crystal, space group, system, experiment, method, average volume per atom [Å3/atom]
Co3Ni3Sn4S4, Cm, +0.8% biaxial strain in the (001) plane, -, PBEsol, 15.4
Au5Cl3Br2, Immm, -, -, PBEsol, 21.5
BaCaMgO8Si2Sr, No. 156, -, -, rigid-ion Morse (force field), 13.2
ScInN2, R-3m, -3.6% biaxial strain in the (0001) plane, -, PET-OMat-S (machine-learned potential), 11.6
H8Li2TiZn, No. 2, +3% uniaxial deformation along [001], -, PBEsol, 8.4
C2SiTa, No. 156, -, -, PBE, 12.3
LaPd3Se4, No. 223, (110) plane strained biaxially by -0.75%, -, PBE, 22.5
Ta2O5, I4/mmm, at 10 GPa, Ta2O5 (Pmmm) at ambient pressure: volume = 12.73 Å³/atom (diffraction), MACE-MPA-0 (machine-learned potential), 17.7
In6PAs5, Pm, -, -, r²SCAN, 28.0
rutile stannic oxide, -, +0.75% uniaxial deformation along [001], unstrained SnO2 (P42/mnm): volume = 11.92 Å³/atom (diffraction), CHGNet 0.3.0+D3(BJ) (machine-learned potential), 12.4
Ca3F8Mg, No. 65, -, -, PET-MAD-S 1.6+D3(BJ) (machine-learned potential), 12.4
GaN2Sc, No. 160, -, -, PBE, 13.3
AlB5P6, Amm2, at 4 GPa, -, PBE+D3(BJ), 14.8
CrCuFeNi, No. 99, -, -, MACE-MPA-0 (machine-learned potential), 11.5
S2Se6TaW3, No. 6, -, -, LDA, 19.2
O4TaV, No. 109, -, -, PET-OMat-S (machine-learned potential), 11.5